First-principles data

Calculations on Cd2NbO6Y (space group R3, no. 146) with GGA-PBEsol yield a m_h* (harmonic average over directions) of 2.248 m₀, a G_VRH of 57.76 GPa, a Young's modulus (Voigt–Reuss–Hill average) of 154.2 GPa, a c11 of 262.6 GPa and a c12 of 140.2 GPa.

With r2SCAN50, we obtain for MgHgZn2Se4 (space group P-4m2) a theoretical band-gap energy of 4.00 eV.

Calculations on Ge3O8W (space group Immm, no. 71) with GGA-PBEsol yield a crystal density of 7.240 g/cc, a ⟨d_NN⟩ of 1.925 Å, an a-axis lattice constant of 6.055 Å, a b-axis lattice constant of 6.298 Å, a c of 6.373 Å and a mean interatomic distance between germanium and its 6 nearest neighbouring atoms of 1.939 Å.

Calculations on MnTe4Ti (space group P-3m1, no. 164) (+0.75% shear, axes [11-20] and [0001]) with DFT-LDA yield a magnetic moment of 0.46 μB per atom.

Calculations on AlInPSb (space group Pmm2, no. 25) (under biaxial strain of -3% in the (001) plane, other dimensions fixed) with GLLB-SC yield a theoretical band-gap energy of 0.70 eV.

Calculations on La2O6SrZr (space group R3, no. 146) with mBEEF (remark: doubtful) yield a conduction-band effective mass of 4.75 m₀.

With HSE, we obtain for Al2C4Ti5V (space group P-3m1, no. 164) a formation energy per atom of -0.89 eV atom⁻¹.

Calculations on AuCuGeHgS4 (space group I-4, no. 82) with HSE yield a conduction-band effective mass of 0.11 m₀.

With r²SCAN, we obtain for NiWO4 (space group P2/c) (+1.5% biaxial strain in the (010) plane) (remark: not the ground state; without LO-TO splitting) an ω_max(Γ) of 864 cm⁻¹. When unstrained NiWO4 (wolframite, monoclinic P2/c) is measured, the highest zone-centre phonon is 890 cm⁻¹ (powder, Raman spectroscopy).

With GGA-PBEsol, we obtain for InB4NAs4 (space group R3m) a compression modulus of 132 GPa.

With WC, we obtain for BGaNP (space group P3m1, no. 156) a conduction-band effective mass of 0.23 m₀.

With HISS, we obtain for paramontroseite O2V (under biaxial strain of +2% in the (001) plane, other dimensions fixed) (remark: doubtful) a theoretical band-gap energy of 2.34 eV. In the lab, unstrained O2V (phase not stated) shows a band gap of 0.6 eV (approximate value).

Calculations on Si5C (space group P-6m2) with WC yield a DOS within ~0.4 eV of E_F of 0.129 states/eV per atom.

With GGA-PBEsol, we obtain for AlAs2In3Sb2 (space group R3m, no. 160) a mean atomic volume of 29.9 Å3/atom.

With DFT-LDA, we obtain for A15 AuV3 a lowest q = 0 optical phonon frequency ν_opt (minus sign if imaginary) of 85.16 cm⁻¹.

Calculations on AuSi2SrZn (space group I-4m2, no. 119) with OFR2 yield a DOS within ~0.2 eV of E_F of 0.229 states/eV per atom.